Calculated properties

We ran DFT (LDA) on the (11-20) face of VS (P-6m2, No. 187) (9.3 Å thick film) and found that its density of states within about 0.2 eV of the Fermi level is 0.805 states/eV per atom, its spin polarisation near the Fermi level is 0.11 % and its largest spin moment on one atom is 1.835 μB.

We ran DFT-PBEsol on the (101) surface of La4YGa5 (P4/mmm) (10.8 Å film) and found that its work function is 3.3 eV.

When the (010) face of ordered CdS0.2Se0.4Te0.4 (Cm, No. 8) (8.8 Å thick film) is calculated with mBEEF, the calculated band gap is 1.8 eV.

When Mn2Co4AlSn (C2/m, No. 12) is calculated with DFT (r2SCAN), the magnetic moment is 1.2 μB per atom.

When the (11-20) surface of AcCuTeO6 (P312) (7.8 Å film) is calculated with DFT (r2SCAN), the largest spin moment on one atom is 0.670 μB.

When the point defect Sc_Ca in ordered Ba0.5Ca0.5Te2 (P4/nbm, No. 125) (sublattice concentration 1/8) is calculated with DFT (r2SCAN), the lattice constant a is 7.024 Å, the lattice constant c is 8.511 Å, the mean distance from the doped site to its 8 nearest neighbours is 3.146 Å and the change in volume per atom is -1.096 %.

When a freestanding sheet of ScTaS4 (P2/m, No. 10) (1L nanosheet) is calculated with sX-LDA (remark: doubtful: this k-mesh is coarse for a metal), the electron affinity is 6.3 eV.

We ran v2-sregTM on the (110) surface of TaIrSi (Pnma) (9.7 Å film) and found that its density of states within about 0.2 eV of the Fermi level is 0.575 states/eV per atom.

We ran DFT (r2SCAN) on the neutral point defect Se_Sn (next to 3 S and 3 Se) in SnGe2SSe2 (P3m1, No. 156) (cell size N_atoms = 36) and found that its mean outward shift of the defect site's first shell of neighbours is 0.300 Å and its largest shift of a host atom is 0.909 Å.

We ran hybrid DFT (HSE06) on AgInTe2 (P-4m2, No. 115) and found that its calculated widest gap near the Fermi level is 0.752 eV and its calculated gap between filled and empty levels is 0.752 eV. As measured, AgInTe2 (chalcopyrite, I-42d) has a band gap of 0.96 eV.

We ran DFT (r2SCAN) on the (010) surface of IrF4 (Fdd2) (14.3 Å film) and found that its surface energy is 0.7 J/m².

When ordered HgS0.4Te0.6 (F222, No. 22) is calculated with DFT (r2SCAN), the lattice constant a is 6.336 Å, the lattice constant b is 6.340 Å and the lattice constant c is 31.38 Å.

When TeO2 (Fdd2, No. 43) is calculated with SevenNet-l3i5 (machine-learned potential), the volume is 17 Å³ per atom. When TeO2 (P41212) is measured, the volume is 14.66 Å³/atom (diffraction).

When the (110) face of Ti2NbIn (P4/mmm, No. 123) (7.1 Å thick film) is calculated with r2SCAN+SOC, the density of states within about 0.2 eV of the Fermi level is 1.239 states/eV per atom.

When the point defect W_Zn (site 2 of 2) in α-Zn3V2O8 (sublattice concentration 1/6) is calculated with hybrid DFT (HSE06) (remark: doubtful: it includes the strain energy of another functional's geometry), the substitution energy is 1.1 eV.

We ran hybrid DFT (HSE06) on a neutral O vacancy (3-fold site) in Sr2Sc2O5 (C2/m) (36-atom cell) and found that its mean outward shift of the defect site's first shell of neighbours is 0.039 Å and its largest shift of a host atom is 0.103 Å.